ordered In₀.₆Al₀.₄P (R3m), (11-20) face, 4.1-Å-thick slab by AM05 -> ionization potential (IP) 5.57 eV
ordered Hf₀.₅Ti₀.₅O₂ (C2/m), (001) face, 21.7-Å-thick slab by DFT (PBE) -> ionization potential (IP) 6.79 eV
ordered Sn₀.₅Ge₀.₅Se₀.₅Te₀.₅ (R3m), (11-20) face, 6.3-Å-thick slab by DFT-LDA -> ionization potential (IP) 4.71 eV
2H-AlP, (11-20) face, 9.7-Å-thick slab by HSE06@PBE -> ionization potential (IP) 6.27 eV
Ga3PAs2 (Imm2), (100) surface, 7.9 Å film by DFT (PBE) -> ionization potential (IP) 5.09 eV
K₂SiF₆, (110)-oriented film, thickness t ≈ 12 Å by DFT (PBE) -> ionization potential (IP) 8.26 eV
ordered Sn₀.₂₅Si₀.₂₅Ge₀.₅ (I-42d), (110) face, H-passivated thin film, t = 6.2 Å by HSE06@PBE -> ionization potential (IP) 5.02 eV
AlVC2 (R3m), (11-20) surface, 9.8 Å film by DFT-LDA -> ionization potential (IP) 4.86 eV
Cd2SbPS6 (Cm), sheet, 2 layers by HSEsol (remark: doubtful) -> ionization potential (IP) 6.66 eV
3R-WS2 (R3m), sheet, 2 layers by revTPSS (remark: doubtful) -> ionization potential (IP) 5.35 eV; vs experiment: WS2 (R3m): ionisation energy 5.74 eV (film, 1 layer)
Sr₂TiSnO₆ (I4/m), (100) face, 5.6-Å-thick slab by DFT (PBE) -> ionization potential (IP) 5.39 eV
beta-Si₃N₄, (0001) face, 7.3-Å-thick slab by DFT (PBEsol) -> ionization potential (IP) 5.82 eV
Bi₃SbSeTe₅ (Cm), (010) face, 6.5-Å-thick slab by DFT (PBEsol) -> ionization potential (IP) 4.85 eV
ScInO₃ (R-3), (0001) face, 9.7-Å-thick slab by DFT-LDA -> ionization potential (IP) 6.66 eV
Sb2Se2Te (R3m), sheet, 3 layers by PBE+D3(BJ) (remark: doubtful) -> ionization potential (IP) 5.38 eV
CsCl-type RbBr, (110) face, 17.3-Å-thick slab by DFT-LDA -> ionization potential (IP) 5.44 eV
GeS (R3m), (11-20) face, 15.0-Å-thick slab by RPBE -> ionization potential (IP) 4.60 eV; vs experiment: GeS (orthorhombic layered, Pnma): ionisation energy 5.74 eV (XPS)
BaCP₂ (R-3m), (10-10) face, 7.5-Å-thick slab by HSE06@PBE -> ionization potential (IP) 4.74 eV
ordered Mg₀.₅Zn₀.₅O, (010)-oriented film, approximately 11 Å in thickness, {10-10}-oriented in the parent hexagonal frame, tin in place of the outermost magnesium by DFT (PBEsol) -> ionization potential (IP) 5.45 eV
B4 ZnO, (10-10) face, 11.2-Å-thick slab by HSE06@PBE -> ionization potential (IP) 7.33 eV; vs experiment: ionisation energy 7.82 eV ((10-10) face)
YScN₂ (P4/nmm), (100) face, 10.1-Å-thick slab by hybrid DFT (HSE06) -> ionization potential (IP) 3.56 eV
BiSbTe3 (R3m), sheet, 3 layers by r²SCAN+D3(BJ) (remark: doubtful) -> ionization potential (IP) 5.05 eV
GaP, (110)-oriented film, ~8 Å thick, outermost P replaced by N by DFT (PBEsol) -> ionization potential (IP) 5.05 eV
ordered InTe₀.₂₅Se₀.₂₅S₀.₅ (Cm), two-dimensional structure, 1-layer by vdW-DF-cx (remark: doubtful) -> ionization potential (IP) 5.56 eV
LiNbO3, (10-11) film, about 9 Å thick by DFT (r2SCAN) -> ionization potential (IP) 7.61 eV
α-cristobalite GeO2 (P41212), (001) surface, 11.0 Å film by HSE06@PBE -> ionization potential (IP) 9.50 eV
In4AlP3As2 (Cm), (010) surface, 6.2 Å film by DFT-LDA -> ionization potential (IP) 5.35 eV
rocksalt MgS, (110) face, 7.3-Å-thick slab by r²SCAN+D3(BJ) -> ionization potential (IP) 5.43 eV
GeTiO₃, two-dimensional structure by DFT (PBEsol) -> ionization potential (IP) 5.72 eV
BAs (P6₃/mmc), two-dimensional structure, 1-layer by DFT-LDA -> ionization potential (IP) 5.10 eV
zincblende ZnSe, (110) face, 5.9-Å-thick slab by DFT (PBE) -> ionization potential (IP) 5.55 eV; vs experiment: ionisation energy 6.82 eV ((110) face)
BiBr₃, two-dimensional structure by LAK -> ionization potential (IP) 7.53 eV